First-principles data

formula; space group; functional; remark; top zone-centre optical mode [1/cm]; lab value
antifluorite Li2S; Fm-3m; DFT (r2SCAN); without LO-TO splitting; 384; highest zone-centre phonon = 373 cm⁻¹ (powder, Raman spectroscopy)
orthorhombic Ba4LaCrTi4O15; Cmmm, #65; r2SCAN+U; "has imaginary modes; without LO-TO splitting"; 739; -
(NH4)2In2B2P4O16(OH)2; P-1; DFT (r2SCAN); without LO-TO splitting; 3612; -
orthorhombic PdP2O6; Pmna, #53; DFT (r2SCAN); without LO-TO splitting; 1200; -
monoclinic AgHfGeO5; C2/c, #15; DFT (r2SCAN); "has imaginary modes; without LO-TO splitting"; 860; -
tetragonal Cu2MgO4; I4_1/amd, #141; DFT (r2SCAN); without LO-TO splitting; 708; -
NaTb(SO4)2·H2O; P3121; DFT (r2SCAN); "has imaginary modes; without LO-TO splitting"; 3802; -
Ca4LaO(BO3)3; Cm; DFT (r2SCAN); without LO-TO splitting; 1342; -
rhombohedral NaErS2; R-3m, #166; DFT (r2SCAN); without LO-TO splitting; 286; -
monoclinic CaGaF5; C2/c, #15; DFT (r2SCAN); without LO-TO splitting; 620; -
NH4Gd(C2O4)2·H2O; P2/c; r2SCAN+rVV10; without LO-TO splitting; 3559; -
monoclinic CeB4O6(OH)2Cl; Cc, #9; r2SCAN+U; without LO-TO splitting; 3646; -
MgGa2GeN4; I-42m; DFT (r2SCAN); without LO-TO splitting; 728; -
monoclinic SrRuO3; Cm, #8; DFT (r2SCAN); "has imaginary modes; without LO-TO splitting"; 660; -
trigonal SnB2O3F2; P31m, #157; r2SCAN+rVV10; without LO-TO splitting; 1021; -
orthorhombic InS; Pnnm, #58; DFT (r2SCAN); without LO-TO splitting; 338; highest zone-centre phonon = 317.6 cm⁻¹ (single crystal, 300 K, Raman scattering)